DFT results

We ran DFT-PBEsol on Cu2CoSnSe4 (space group C2) (+3% biaxial strain in the (001) plane, other dimensions held) and found that its maximum atom-resolved spin moment is 2.082 μB.
We ran PBE0@PBE on CdS₂Zn (space group P3m1, trigonal) and found that its computed min. direct gap is 3.159 eV.
Measurements on O2Zr (monoclinic, P21/c) find a smallest direct gap of 5.3 eV (electron energy loss spectroscopy). We ran PBE0@PBE on fluorite O₂Zr and found that its computed min. direct gap is 6.366 eV.
When InAuPdSn (space group P3m1) is calculated with DFT-PBE, the D(E) averaged from about 0.2 eV below to about 0.2 eV above EF is 0.502 states/eV per atom and the mean Fermi speed is 8.001 10⁵ m/s.
We ran DFT-PBE on δ-NW (ε_[11̄00] = +1%, uniaxial) and found that its D(E) averaged from about 0.2 eV below to about 0.2 eV above EF is 0.517 states/eV per atom, its mean Fermi speed is 6.983 10⁵ m/s, its E(ε) − E(0) is 1.525 meV/atom and its uniaxial stress (+ tensile, − compressive) is 5.078 GPa.
We ran DFT-PBEsol on GeSi₉W₅ (space group Imm2, orthorhombic) and found that its D(E) averaged from about 0.4 eV below to about 0.4 eV above EF is 0.142 states/eV per atom.
When In₂N₅Sc₂Y (space group Imm2, orthorhombic) ((001) plane strained biaxially by -1%) is calculated with DFT-r2SCAN, the conduction-band effective mass is 0.32 m₀.
When Ga2PN (space group P-4m2) (at 2 GPa) is calculated with DFT-PBE (remark: without LO-TO splitting), the ω_max(Γ) is 487 cm-1.
When Ga4SeS3 (space group P3m1) (+2.4% biaxial strain in the (0001) plane) is calculated with PBE+D3(BJ), the conduction-band effective mass is 0.15 m₀.
We ran rev-vdW-DF2 on WMoO6 (space group P21/m) and found that its min. O–1NN distance is 1.683 Å and its longest O bond length in the first coordination shell is 2.033 Å.
When CoPdSi₂ (space group P4/mmm, tetragonal) is calculated with DFT-r2SCAN (remark: doubtful: it includes the strain energy of another functional's geometry), the E_f is -0.20 eV per atom.
We ran PET-OMat-S (machine-learned potential) on N₄NbTaZr₂ (space group P6̄m2, hexagonal) ((112̄0) plane strained biaxially by -0.75%) and found that its E(ε) − E(0) is 2.326 meV/atom and its average in-plane normal stress (+ tensile, − compressive) is -4.401 GPa.